Compound & Space group & Case & measured & Functional & Remark & Result \\
\hline
Pd3Au8 & C2/m & neutral point defect V_{Au} (site 1 of 4), 33-atom cell, Au-rich & - & r²SCAN+D3(BJ)-ATM & doubtful: it includes the strain energy of another functional's geometry & formation energy 1.04 eV \\
LaIr2Zn2B & P4/mmm & neutral point defect V_{La}, 24-atom cell, from the pure elements & - & r²SCAN+D3(BJ)-ATM & - & formation energy 3.95 eV \\
L12 TiPt3 & Pm-3m & point defect Sc_{Pt}, 16.7% Sc & - & r2SCAN meta-GGA & - & ⟨d⟩ from the doped site to its 12 NNs 2.804 Å; volumetric strain based on volume per atom 3.378 % \\
Ta3WSe8 & Cm & neutral point defect V_{Se} (site 4 of 8), 36-atom cell & - & r2SCAN meta-GGA & - & DOS within ~0.4 eV of EF 0.314 states/eV per atom \\
VCrFe2 & F-43m & - & - & DFT (PBEsol) & - & unit-cell edge length a 5.632 Å \\
SrLaGe4 & I-4m2 & neutral point defect Sr_{La}, 30-atom cell & - & r2SCAN meta-GGA & - & average outward displacement of the defect's nearest neighbors 0.023 Å; maximum host-atom displacement Δr_max 0.044 Å \\
Te2Se & P6_3mc & - & - & HSE06+D3(BJ) & - & calculated direct band gap 0.861 eV; hole effective mass (harmonic mean over directions) 0.274 m0 \\
YSI & Pmmn & - & - & r²SCAN+D3(BJ) & doubtful & hole effective mass (harmonic mean over directions) 1.007 m0 \\
Cs4Au4I3Br9 & Amm2 & - & - & PET-MAD-S 1.6 (machine-learned potential) & - & Hill shear modulus 5.31 GPa; modulus of elasticity (Hill average) 14.24 GPa; highest Γ-point phonon frequency of the simulation cell 237.0 cm⁻¹; mixing energy relative to CsAuBr3 and CsAuI3 in the I4/mmm structure -1.627 meV/atom; isotropic Poisson ratio (VRH) 0.342; vL (polycrystal) 2.006 km/s \\
K3CoN6O12 & Fm-3 & neutral point defect V_{N}, 44-atom cell & - & DD-RSH-CAM & - & calculated maximum bandgap in the neighbourhood of the Fermi energy 6.442 eV; calculated HOMO-LUMO energy gap ΔEHL 6.442 eV; total spin moment per cell 1 μ_B; max. atomic spin moment ms 0.431 μ_B \\
Ca2Pd3Si & R-3m & - & - & r²SCAN+SOC & doubtful: it includes the strain energy of another functional's geometry & formation energy from the elements -0.83 eV/atom \\
(0 0 1)-oriented anticotunnite lithium oxide surface & - & 8.7 Å film & bulk Li2O (Fm-3m): band gap = 8.0 eV & HSE12s & - & calculated bandgap 3.98 eV \\
InGeS3 & P-31m & two-dimensional structure, 1 layer & - & SevenNet-l3i5+D3(BJ) (machine-learned potential) & - & formation energy from the elements -0.47 eV/atom \\
In2PSb & I-42d & (110) surface, 4.4 Å film & - & rMS-RPBEl & - & calculated direct band gap 1.773 eV \\
(11-20)-oriented MgVN2 surface & R-3m & 5.8 Å film & - & SCAN+rVV10 & - & net magnetization 0.25 μB per atom \\
(11-20)-oriented Mo3Ru5 surface & P-6m2 & 5.5 Å film & - & r2SCAN meta-GGA & - & mean nearest-neighbor separation 2.545 Å; geometric slab thickness excluding atomic radii 3.923 Å; minimum interatomic distance 2.500 Å \\
SrCaZnPAs & Cmc2_1 & neutral point defect Zn_{P}, 30-atom cell & - & r2SCAN meta-GGA & - & total spin moment per cell 1 μ_B \\
Ca2PbBr6 & P-31m & (10-10) surface, 12.6 Å film & - & HSE12 & doubtful: it includes the strain energy of another functional's geometry & surface energy 0.31 J m-2 \\
In6AlPSb6 & P1 & point defect Pb_{In} (site 3 of 3), 1 in 12 & - & optB88-vdW & doubtful & total spin moment per cell 0.493 μ_B; max. atomic spin moment ms 0.033 μ_B \\
LaCu2Sb2S2O4 & I4/mmm & - & - & r²SCAN+D3(BJ) & - & DOS within ~0.4 eV of EF 0.347 states/eV per atom \\
NaLiMnIBr3 & P1 & - & - & r2SCAN meta-GGA & - & volume per atom 33.2 Å³/atom \\
In3Ga3S8 & Imm2 & neutral point defect V_{S} (site 2 of 4), 28-atom cell, from the pure elements & - & HSE06 hybrid DFT & doubtful: it includes the strain energy of another functional's geometry & formation energy 1.20 eV \\
Sn3GeSi2 & Cm & - & - & PET-OMat-S (machine-learned potential) & - & Hill shear modulus 30.38 GPa; modulus of elasticity (Hill average) 75.62 GPa; isotropic Poisson ratio (VRH) 0.245; calculated Vickers hardness (empirical relation) 4.587 GPa; vL (polycrystal) 4.357 km/s; transverse elastic wave velocity in the polycrystal 2.533 km/s \\
(1 0 0)-oriented Mg3ZnAl surface & C2/m & 10.4 Å film & - & HSE06 hybrid DFT & - & WF 3.40 eV \\